DFT results

Ag3ClBr2 (space group P-3m1) was studied in DFT (PBE), where its atomic volume equals 24 Å³ per atom.

Within DFT (PBE), MgZn5O6 (space group P3m1) (+1.6% biaxial strain in the (10-10) plane) is found to have an atomic volume of 13 Å³ per atom.

Within PET-OMAD-S+D3(BJ) (machine-learned potential), trigonal selenium (space group P3221) (uniaxial strain ε = -3% along [1-100]) is found to have an atomic volume of 22 Å³ per atom. In experiments on unstrained Se (P3121), the volume is 27.26 Å³/atom (diffraction).

rhombohedral K5F3Cl2 (space group R-3m) (P = 3 GPa) was studied in PET-MAD-S 1.6 (machine-learned potential), where its atomic volume equals 21 Å³ per atom.

orthorhombic disilicon dinitride oxide (Si2N2O) (space group Cmc21) was studied in DFT (PBE), where its atomic volume equals 12 Å³ per atom. Experimentally, it has a volume of 11.70 Å³/atom (diffraction).

hexagonal close-packed ruthenium was studied in GFN1-xTB (tight binding), where its atomic volume equals 14 Å³ per atom. When it is measured, the volume is 13.55 Å³/atom (diffraction).

hexagonal Fe2H3P3O9 (space group P63/m) was studied in DFT (PBE) (remark: not the ground state), where its atomic volume equals 13 Å³ per atom. In the lab, it shows a volume of 12.10 Å³/atom (diffraction).

Within r2SCAN meta-GGA, orthorhombic Sn7C (space group Amm2) is found to have an atomic volume of 30 Å³ per atom.

Within DFT (PBEsol), orthorhombic WPtPd (space group Imm2) is found to have an atomic volume of 15 Å³ per atom.

Within rVV10, monoclinic Pd2TeSeS2 (space group P21) (P = 4 GPa) is found to have an atomic volume of 20 Å³ per atom.

TiVZn6 (space group P4/mmm) (+1% uniaxial strain along [110]) was studied in DFT (PBE), where its atomic volume equals 15 Å³ per atom.

Within DFT-LDA, trigonal Mo2S2SeTe (space group P3m1) (biaxially strained by -3% in the (0001) plane) is found to have an atomic volume of 18 Å³ per atom.

SnPb2S3 (space group Immm) (+4.5% biaxial strain in the (001) plane) was studied in DFT (PBEsol), where its atomic volume equals 26 Å³ per atom.

Within PET-OMAD-S (machine-learned potential), 4H-silicon carbide is found to have an atomic volume of 10 Å³ per atom. Experimentally, SiC (R3m) has a volume of 10.33 Å³/atom (diffraction).

Within PET-MAD-S 1.6 (machine-learned potential), trigonal HfMo3N4 (space group P-3m1) is found to have an atomic volume of 10 Å³ per atom.

Within GFN1-xTB (tight binding), trigonal InGaN2 (space group P3m1) (biaxially strained by +2.4% in the (0001) plane) is found to have an atomic volume of 15 Å³ per atom.

rhombohedral CuInSSe (space group R3m) (uniaxial strain ε = -0.5% along [11-20]) was studied in PET-MAD-S 1.6 (machine-learned potential), where its atomic volume equals 23 Å³ per atom.

GeSi3O8 (space group C2) was studied in MACE-MPA-0+D3(BJ) (machine-learned potential), where its atomic volume equals 14 Å³ per atom.

Within DFT (PBE), sudburyite (PdSb) (space group P63/mmc) (at 2 GPa) is found to have an atomic volume of 21 Å³ per atom. Experimentally, PdSb (P63/mmc) at ambient pressure has a volume of 20.10 Å³/atom (diffraction).

titanium dioxide(B) (space group C2/m) (uniaxial strain ε = -1.5% along [010]) was studied in DFT (PBEsol), where its atomic volume equals 12 Å³ per atom. When unstrained TiO2 (P42/mnm) is measured, the volume is 10.39 Å³/atom (300 K, diffraction).

Within PET-OMat-S (machine-learned potential), B1 chromium nitride (remark: not the ground state) is found to have an atomic volume of 9 Å³ per atom. When it is measured, the volume is 8.92 Å³/atom (diffraction).

Within MACE-MPA-0 (machine-learned potential), orthorhombic Na2TaNbO6 (space group Pmm2) is found to have an atomic volume of 13 Å³ per atom.

Within MACE-MPA-0 (machine-learned potential), tetragonal Mg2CdZnO4 (space group I4/mmm) is found to have an atomic volume of 11 Å³ per atom.

Fe3RhN (space group Pm-3m) was studied in r2SCAN meta-GGA (remark: doubtful), where its atomic volume equals 11 Å³ per atom.

Within DFT (PBE), cubic tin dioxide (SnO2) (space group Fd-3m) is found to have an atomic volume of 30 Å³ per atom. Experimentally, SnO2 (P42/mnm) has a volume of 11.92 Å³/atom (diffraction).

Within LAK, tetragonal YSc2N3 (space group I4/mmm) (biaxially strained by +1.6% in the (001) plane) is found to have an atomic volume of 13 Å³ per atom.

Within DFT (PBE), PbHgF3 (space group R3c) is found to have an atomic volume of 19 Å³ per atom.

Pb3CdSn2Se6 (space group Cmmm) was studied in DFT (PBEsol), where its atomic volume equals 27 Å³ per atom.

trigonal TaMoSe2Te2 (space group P3m1) was studied in rev-vdW-DF2, where its atomic volume equals 24 Å³ per atom.

tetragonal RbCuTiN2 (space group P-4m2) (uniaxial strain ε = +0.75% along [001]) was studied in PET-OMAD-S (machine-learned potential), where its atomic volume equals 16 Å³ per atom.

monoclinic In3PAsSb (space group Cm) (biaxially strained by -1.2% in the (001) plane) was studied in DFT (PBEsol), where its atomic volume equals 29 Å³ per atom.

Within r2SCAN meta-GGA, cubic TaRu3 (space group Pm-3m) (uniaxial strain ε = +1.5% along [110]) is found to have an atomic volume of 15 Å³ per atom.